First-principles data

compound  space group  system  method  result  experimental value
rhombohedral RaSnF₆  R3̄  under an applied pressure of 3 GPa  r2SCAN  lattice constant a 7.376 Å; lattice constant c 7.396 Å; density 6.557 g/cm³; mean distance to the nearest neighbour 2.075 Å; shortest distance from Ra to its first shell of neighbours 2.810 Å; longest distance from Ra to its first shell of neighbours 2.931 Å  -
trigonal BeCd₃Te₄  P3m1  -  r2SCAN  lattice constant a 4.459 Å; lattice constant c 14.90 Å; density 5.545 g/cm³; mean distance to the nearest neighbour 2.695 Å  -
trigonal AuInSb  P3m1  -  r2SCAN  lattice constant a 4.254 Å; lattice constant c 4.746 Å; density 9.679 g/cm³; mean distance to the nearest neighbour 2.804 Å  -
monoclinic CrW₂CN₂  C2  under an applied pressure of 5 GPa  r2SCAN  lattice constant a 6.229 Å; lattice constant b 4.921 Å; lattice constant c 3.925 Å; density 13.26 g/cm³; mean distance to the nearest neighbour 2.115 Å; mean distance from the Cr site to its 6 nearest neighbours 2.143 Å  -
trigonal BaCaAg₂As₂  P3̄m1  under biaxial strain of +2% in the (112̄0) plane  r2SCAN  lattice constant a 4.605 Å; lattice constant c 8.489 Å; density 5.876 g/cm³; mean distance to the nearest neighbour 2.864 Å; shortest distance from Ag to its first shell of neighbours 2.634 Å; longest distance from Ag to its first shell of neighbours 2.660 Å  -
CaZnBiH  P3m1  -  r2SCAN  lattice constant a 4.418 Å; lattice constant c 4.902 Å; density 6.321 g/cm³; mean distance to the nearest neighbour 2.145 Å; mean distance from Bi to its 3 nearest neighbours 2.695 Å  -
monoclinic GaSeCl  P2₁/m  -  r2SCAN+D3(BJ)  lattice constant a 5.492 Å; lattice constant b 3.796 Å; lattice constant c 7.500 Å; density 3.911 g/cm³; mean distance to the nearest neighbour 2.235 Å; β of the conventional cell 90.75 °  GaSeCl (phase not stated): density 3.54 g/cm³
SrAuIn2Ge  I4mm  -  r2SCAN  lattice constant a 4.553 Å; lattice constant c 11.88 Å; density 7.916 g/cm³; mean distance to the nearest neighbour 2.813 Å; shortest distance from Au to its first shell of neighbours 2.519 Å; longest distance from Au to its first shell of neighbours 2.799 Å  -
tetragonal SrPt₂ZnIn  I4̄m2  -  r2SCAN  lattice constant a 4.272 Å; lattice constant c 11.72 Å; density 10.21 g/cm³; mean distance to the nearest neighbour 2.786 Å  -
B2 CoFe  Pm-3m  -  r2SCAN  lattice constant a 2.840 Å; density 8.323 g/cm³; mean distance to the nearest neighbour 2.459 Å  a = 2.856 Å, density 8.23 g/cm³ (wairauite, calculated from X-ray cell)
tetragonal dilithium oxide (Li₂O)  P4₂/mnm  under biaxial strain of -1.2% in the (110) plane  r2SCAN  lattice constant a 4.259 Å; lattice constant c 3.024 Å; density 1.810 g/cm³; mean distance to the nearest neighbour 1.877 Å; shortest distance from O to its first shell of neighbours 1.864 Å; longest distance from O to its first shell of neighbours 1.894 Å  unstrained Li2O (CaF2 type, Fm-3m): density 2.013 g/cm³
orthorhombic B₃PAsSb  Imm2  under an applied pressure of 9 GPa  r2SCAN  lattice constant a 3.359 Å; lattice constant b 3.363 Å; lattice constant c 14.38 Å; density 5.320 g/cm³; mean distance to the nearest neighbour 2.029 Å; shortest distance from P to its first shell of neighbours 1.974 Å  -
tetragonal Nb₂VMn₃  P4/mmm  under biaxial strain of +2% in the (110) plane  r2SCAN  lattice constant a 2.992 Å; lattice constant c 9.159 Å; density 8.136 g/cm³; mean distance to the nearest neighbour 2.560 Å; shortest distance from Mn to its first shell of neighbours 2.515 Å; longest distance from Mn to its first shell of neighbours 3.159 Å  -
trigonal Ga₃NPSb  P3m1  under an applied pressure of 2 GPa  r2SCAN  lattice constant a 3.751 Å; lattice constant c 9.498 Å; density 5.393 g/cm³; mean distance to the nearest neighbour 2.201 Å; shortest distance from Ga to its first shell of neighbours 1.942 Å; longest distance from Ga to its first shell of neighbours 2.519 Å  -
orthorhombic MgCd₂Se₃  Cmc2₁  under biaxial strain of -1% in the (001) plane  HSE06  lattice constant a 12.78 Å; lattice constant b 7.378 Å; lattice constant c 7.068 Å; density 4.845 g/cm³; mean distance to the nearest neighbour 2.592 Å; shortest distance from Cd to its first shell of neighbours 2.647 Å  -
monoclinic Ge₂Se  P2₁/m  -  rVV10  lattice constant a 4.174 Å; lattice constant b 3.874 Å; lattice constant c 9.831 Å; density 4.793 g/cm³; mean distance to the nearest neighbour 2.467 Å; mean distance from Ge to its 4 nearest neighbours 2.498 Å  -
SrCdAsI  R-3m  -1% biaxial strain in the (0001) plane  r2SCAN+D3(BJ)  lattice constant a 4.463 Å; lattice constant c 44.29 Å; density 5.240 g/cm³; mean distance to the nearest neighbour 2.962 Å; shortest distance from Cd to its first shell of neighbours 2.720 Å; longest distance from Cd to its first shell of neighbours 2.818 Å  -
rhombohedral Al₂NP  R3m  -  r2SCAN+D3(BJ)  lattice constant a 3.445 Å; lattice constant c 17.32 Å; density 2.768 g/cm³; mean distance to the nearest neighbour 2.020 Å; mean distance from Al to its nearest neighbour 1.974 Å  -
monoclinic dimagnesium tricarbide (Mg₂C₃)  C2/m  under biaxial strain of +1.5% in the (100) plane  HSE06  lattice constant a 4.720 Å; lattice constant b 4.736 Å; lattice constant c 5.082 Å; density 2.560 g/cm³; mean distance to the nearest neighbour 1.686 Å; shortest distance from C to its first shell of neighbours 1.320 Å  Mg2C3 (C2/m): a = 4.831, b = 4.7 Å (synchrotron powder X-ray diffraction, on the paper's own axes); unstrained Mg2C3 (β, monoclinic, C2/m): density 2.58 g/cm³
Ta5Nb3  P4/mmm  -  r2SCAN  lattice constant a 3.302 Å; lattice constant c 13.21 Å; density 13.63 g/cm³; mean distance to the nearest neighbour 2.855 Å  -
monoclinic Cu₂ZnSnSe₃Te  Cm  under biaxial strain of -1.2% in the (001) plane  r2SCAN  lattice constant a 8.134 Å; lattice constant b 8.072 Å; lattice constant c 7.152 Å; density 5.798 g/cm³; mean distance to the nearest neighbour 2.455 Å; shortest distance from Zn to its first shell of neighbours 2.469 Å  -
tetragonal TiNbCoSi₂  I4̄m2  under an applied pressure of 5 GPa  r2SCAN  lattice constant a 3.679 Å; lattice constant c 10.92 Å; density 5.748 g/cm³; mean distance to the nearest neighbour 2.438 Å; shortest distance from Nb to its first shell of neighbours 2.448 Å; longest distance from Nb to its first shell of neighbours 2.602 Å  -
CuAl2-type iron digermanide  -  -  r2SCAN  lattice constant a 5.926 Å; lattice constant c 4.909 Å; density 7.748 g/cm³; mean distance to the nearest neighbour 2.522 Å; shortest distance from Ge to its first shell of neighbours 2.556 Å; longest distance from Ge to its first shell of neighbours 3.171 Å  a = 5.911, c = 4.951 Å (CuAl2 type), density 7.7 g/cm³ (tetragonal)
Ga2PN  P4/mmm  -  r2SCAN  lattice constant a 3.357 Å; lattice constant c 4.729 Å; density 5.748 g/cm³; mean distance to the nearest neighbour 2.364 Å; shortest distance from P to its first shell of neighbours 2.364 Å; longest distance from P to its first shell of neighbours 2.374 Å  -
beta-trisilicon tetranitride  -  under an applied pressure of 9 GPa  r2SCAN  lattice constant a 7.519 Å; lattice constant c 2.876 Å; density 3.309 g/cm³; mean distance to the nearest neighbour 1.713 Å; shortest distance from N to its first shell of neighbours 1.711 Å; longest distance from N to its first shell of neighbours 1.717 Å  Si3N4 (β, P63/m) at ambient pressure: a = 7.608, c = 2.911 Å, density 3170 kg/m³
tetragonal CuHg₂GaTe₄  I4̄  -  r2SCAN  lattice constant a 6.326 Å; lattice constant c 12.44 Å; density 6.973 g/cm³; mean distance to the nearest neighbour 2.649 Å; mean distance from Te to its 4 nearest neighbours 2.729 Å  -
orthorhombic Cs₂PbSb₂  Ibam  -  r2SCAN  lattice constant a 8.196 Å; lattice constant b 15.76 Å; lattice constant c 7.689 Å; density 4.793 g/cm³; mean distance to the nearest neighbour 3.353 Å  -
InAl2P3  I-4m2  -  r2SCAN  lattice constant a 3.965 Å; lattice constant c 16.86 Å; density 3.280 g/cm³; mean distance to the nearest neighbour 2.404 Å; shortest distance from Al to its first shell of neighbours 2.377 Å; longest distance from Al to its first shell of neighbours 2.390 Å  -
triclinic Sc₄Ir  P1̄  -  r2SCAN  lattice constant a 3.330 Å; lattice constant b 5.940 Å; lattice constant c 5.941 Å; density 5.705 g/cm³; mean distance to the nearest neighbour 2.766 Å; mean distance from Ir to its 8 nearest neighbours 2.766 Å  -
tetragonal ordered Ga₀.₅Al₀.₅N  I4̄2d  -  r2SCAN  lattice constant a 4.434 Å; lattice constant c 8.877 Å; density 4.747 g/cm³; mean distance to the nearest neighbour 1.904 Å  -
cubic RbTaF₃  Pm3̄m  -  r2SCAN  lattice constant a 4.309 Å; density 6.713 g/cm³; mean distance to the nearest neighbour 2.333 Å; shortest distance from F to its first shell of neighbours 2.154 Å; longest distance from F to its first shell of neighbours 2.154 Å  -
orthorhombic ordered AlP₀.₂₅As₀.₇₅  Pmm2  -4.5% uniaxial deformation along [001]  r2SCAN  lattice constant a 4.040 Å; lattice constant b 8.082 Å; lattice constant c 5.365 Å; density 3.447 g/cm³; mean distance to the nearest neighbour 2.406 Å; shortest distance from As to its first shell of neighbours 2.438 Å  -